{"compound": "Ta₅Nb₆Re₃Os₄", "space_group": "Cmmm, orthorhombic", "method": "r²SCAN", "average volume per atom [Å³/atom]": 16.4}
{"compound": "CsBaAcCl₆", "space_group": "P6̄, hexagonal", "method": "GGA-PBE", "average volume per atom [Å³/atom]": 31.3}
{"compound": "PtBrCl", "space_group": "P2₁/c, monoclinic", "method": "HSE06+D3", "average volume per atom [Å³/atom]": 24.1}
{"compound": "CaZn(CO₃)₂", "space_group": "R32, rhombohedral", "method": "HSE", "average volume per atom [Å³/atom]": 11.1}
{"compound": "SiOTe", "space_group": "R3̄, rhombohedral", "method": "GGA-PBE", "average volume per atom [Å³/atom]": 30.0}
{"compound": "AcSiI", "space_group": "P-3m1", "method": "optB86b-vdW", "average volume per atom [Å³/atom]": 32.7}
{"compound": "SrLa₄Bi₄Te", "space_group": "I4/mmm, tetragonal", "method": "r²SCAN", "average volume per atom [Å³/atom]": 37.1}
{"compound": "α-NaS", "space_group": "P6̄2m, hexagonal", "method": "HSE", "average volume per atom [Å³/atom]": 22.6, "experiment": "NaS (R-3m): volume 26.23 Å³/atom (diffraction)"}
{"compound": "Ra₂TiTaO₆", "space_group": "Fm3̄m, cubic", "method": "r²SCAN", "average volume per atom [Å³/atom]": 13.9}
{"compound": "La₃CoO", "space_group": "P3̄m1, trigonal", "method": "r²SCAN", "average volume per atom [Å³/atom]": 26.2}
{"compound": "V2O5", "space_group": "Fdd2", "method": "r²SCAN", "average volume per atom [Å³/atom]": 19.9, "experiment": "V2O5 (Pmmn): volume 12.65 Å³/atom (diffraction)"}
{"compound": "UMn₂Ge₂", "space_group": "I4/mmm, tetragonal", "method": "GGA-PBE", "average volume per atom [Å³/atom]": 16.6, "experiment": "volume 17.12 Å³/atom (diffraction)"}
{"compound": "Ni₅CuP", "space_group": "P4/mmm, tetragonal", "method": "r²SCAN", "average volume per atom [Å³/atom]": 11.1}
{"compound": "Cs₂Li₄IrO₆", "space_group": "P3̄m1, trigonal", "method": "r²SCAN", "average volume per atom [Å³/atom]": 13.2}
{"compound": "Li₈Cu₃Sb₄", "space_group": "P4̄3m, cubic", "method": "r²SCAN", "average volume per atom [Å³/atom]": 16.6}
{"compound": "KTiO2", "space_group": "R-3m", "method": "r²SCAN", "average volume per atom [Å³/atom]": 12.6}
{"compound": "SnF₄", "space_group": "I4₁/a, tetragonal", "method": "r2SCAN+rVV10", "average volume per atom [Å³/atom]": 11.5, "experiment": "SnF4 (I4/mmm): volume 13.01 Å³/atom (diffraction)"}
{"compound": "MgMnGe", "space_group": "P4/nmm, tetragonal", "method": "GGA-PBE", "average volume per atom [Å³/atom]": 16.3, "experiment": "volume 17.14 Å³/atom (diffraction)"}
{"compound": "Li₃NbSeS₃", "space_group": "I4̄3m, cubic", "method": "HSEsol", "average volume per atom [Å³/atom]": 17.2}
{"compound": "GdBrCl", "space_group": "R3m", "method": "HSE06+D3", "average volume per atom [Å³/atom]": 26.7}
{"compound": "LiBaInSb2", "space_group": "I-4m2", "method": "r2SCAN+rVV10", "average volume per atom [Å³/atom]": 29.8}
{"compound": "SrMn₂O₄", "space_group": "P2₁/m, monoclinic", "method": "r2SCAN+U+rVV10", "average volume per atom [Å³/atom]": 13.1}
{"compound": "BaPt4Se6", "space_group": "C2/m", "method": "r²SCAN", "average volume per atom [Å³/atom]": 25.4}
{"compound": "C₂H₈B₆O₉", "space_group": "P3₁21, trigonal", "method": "r2SCAN+rVV10", "average volume per atom [Å³/atom]": 11.8}
{"compound": "C₃H₃S₂I", "space_group": "P1̄, triclinic", "method": "r2SCAN+D4", "average volume per atom [Å³/atom]": 17.6}
{"compound": "Ag₄Al₂Si₃O₁₀", "space_group": "Pmm2, orthorhombic", "method": "r²SCAN", "average volume per atom [Å³/atom]": 17.3}
{"compound": "Ca₄CoO₅", "space_group": "R3̄m, rhombohedral", "method": "r2SCAN+U+rVV10", "average volume per atom [Å³/atom]": 12.7}
{"compound": "Mg2Ag", "space_group": "I4/mmm", "method": "r²SCAN", "average volume per atom [Å³/atom]": 19.3}
{"compound": "Lu₄YAc₃O₁₂", "space_group": "Pm, monoclinic", "method": "r²SCAN", "average volume per atom [Å³/atom]": 14.9}
{"compound": "Lu₂InF₇", "space_group": "Cmmm, orthorhombic", "method": "HSE", "average volume per atom [Å³/atom]": 16.8}
{"compound": "LuRhSn", "space_group": "P6̄2m, hexagonal", "method": "GGA-PBE", "average volume per atom [Å³/atom]": 20.5}
{"compound": "AgS₂", "space_group": "Pa3̄, cubic", "method": "GGA-PBE", "average volume per atom [Å³/atom]": 20.3}